crystal & symmetry & case & method & remark & result & experimental value \\
\hline
Mn2V2O7 & C2/m & - & HSE06 hybrid DFT & - & theoretical widest gap near the Fermi level 0.956 eV; theoretical gap between filled and empty levels 0.956 eV; largest spin moment on one atom 3.971 μB & band gap 1.75 eV (beta, monoclinic thortveitite-like, powder, UV-vis diffuse reflectance); Mn2V2O7 (alpha, triclinic, P-1): ordered moment 5.19 μB (single crystal, for Mn, 4 K, single-crystal neutron diffraction refinement) \\
KNaBr2F8 & I422 & neutral Br vacancy, 24-atom cell & HSE06@PBE & doubtful & theoretical widest gap near the Fermi level 2.546 eV & - \\